| crystal | symmetry | case | theory | volume per atom [Å^3/atom] | measured |
|---|---|---|---|---|---|
| MgAu2SiSe4 | No. 121 | - | LDA | 24.4 | - |
| Na2Al2As3 | No. 14 | (010) in-plane biaxial strain of +1.2% | r2SCAN | 23.2 | unstrained Na2Al2As3 (P21/c): volume 22.70 Å³/atom (diffraction) |
| SrPbSCl2 | P2/m | - | rev-vdW-DF2 | 29.7 | - |
| Co9Cu5 | No. 38 | (001) in-plane biaxial strain of +1.2% | PBEsol | 10.8 | - |